Calculated properties

[DFT-PBEsol] BiPO4 (Cmcm), (100) facet, 7.0 Å slab: theoretical band gap = 3.11 eV [measured: bulk BiPO4 (phase not stated): band gap 4.2 eV (approximate value)]
[DFT (r2SCAN)] tetragonal CaTiO3: theoretical band gap = 2.74 eV [measured: CaTiO3 (orthorhombic perovskite, Pnma): band gap 3.5 eV]
[OFR2] TaCoRu (Imma): theoretical band gap = 0.00 eV
[HSE12] CaPt2AlSi (P4/nmm), (100) surface, 12.4 Å film: theoretical band gap = 0.00 eV
[r2SCAN+D3(BJ)-ATM] Rh5InAl4 (P4/mmm): theoretical band gap = 0.00 eV
[DFT (LDA)] MgZnGaPN4 (Pc): theoretical band gap = 2.53 eV
[DFT (r2SCAN)] Sr2TeSeV4O16 (C2/m): theoretical band gap = 1.65 eV
[TM] GaAl2N3 (I-4m2), (100) facet, 7.8 Å slab: theoretical band gap = 2.02 eV [measured: GaAl2N3 (alloy, P63mc): band gap 4.87 eV (film, optical transmittance and reflectance)]